Computed values

Formula  Space group  Case  Method  Remark  Result  experiment
RePtSb  F-43m  -  DFT-LDA  -  calculated bandgap 0.00 eV  -
CaCr3Mn4O12  Im-3  -  DFT (r2SCAN)  -  highest spin magnetic moment among all atomic sites 3.550 Bohr magnetons  -
W4S5Se3  Cm  Cm order with 35% unlike pairs  PBE+D3(BJ)  -  ΔE relative to the Cm ordered structure (50% unlike pairs) 5.740 meV per atom  -
Y2TeO6  R-3  -  DFT (r2SCAN)  -  calculated E_g (direct) 3.645 eV  -
CoNiF4  Cmmm  -  DFT (PBE)  -  unit cell dimension a 6.677 Å; cell length b 6.684 Å; cell parameter along the c axis 3.147 Å; crystal density 4.578 g/cc; mean nearest-neighbour distance 2.025 Å  -
CoZnTe2  P-3m1  -1.5% uniaxial strain along [11-20]  DFT (PBEsol)  -  mean lateral strain ε_lat 0.588 %  -
Mn  Im-3m  -  DFT (PBE)  -  elastic tensor component C44 124.0 GPa; isotropic Poisson ratio (VRH) 0.398  Mn (cubic): Poisson's ratio = 0.24
YScInN3  C2/m  external pressure of 12 GPa  PET-MAD-S 1.6 (machine-learned potential)  -  V/N 12.2 Å^3/atom  -
Zn4SiGe3N8  P1  +1.2% uniaxial deformation along [010]  DFT (r2SCAN)  -  CBM effective mass 0.23 m_0  -
chalcopyrite MgSiN2  -  +2% uniaxial deformation along [110]  DFT (PBEsol)  without LO-TO splitting  top zone-centre optical mode 862 1/cm  unstrained MgSiN2 (wurtzite-derived orthorhombic, Pna21): highest zone-centre phonon = 1026 cm⁻¹ (powder, Raman)
Pt4TiSi3  Pm  -1.6% isotropic strain within the (010) plane  DFT (PBEsol)  -  distance from Pt to its farthest first-shell neighbor 2.945 Å; perpendicular strain ε_⊥ along the (010) normal 2.519 %  -
Ag5InSnSb  Pmm2  +3% (001) biaxial strain, out-of-plane dimension fixed  DFT (PBEsol)  doubtful  strain energy per atom 12.04 meV per atom  -
InGa3P4  R3m  +1.2% uniaxial deformation along [1-100]  DFT-LDA  -  V/N 21.1 Å^3/atom  -
KLaHf2O6  Fm-3m  -  DFT (r2SCAN)  doubtful: it includes the strain energy of another functional's geometry  formation energy -3.45 eV/atom  -
Cd4SSeTe2  P3m1  +0.75% isotropic strain within the (0001) plane  HSE06@PBE  -  calculated E_g (direct) 0.850 eV  -
In2PAs  P-4m2  external pressure of 2 GPa  GFN1-xTB (tight binding)  -  lowest q = 0 optical phonon frequency ν_opt (minus sign if imaginary) 13.01 1/cm  -